Calculated properties

Calculations on AuGe₄K₃ [Pmmn] with DFT (r2SCAN) yield a net magnetic moment μ of 0.00 Bohr magnetons per atom.

In the lab, F2FeO2Sb (C2/c) shows a volume of 13.15 Å³/atom (293 K, diffraction). Calculations on F₂FeO₂Sb [C2/c] with r2SCAN+U yield a cell volume per atom of 13.3 A^3/atom.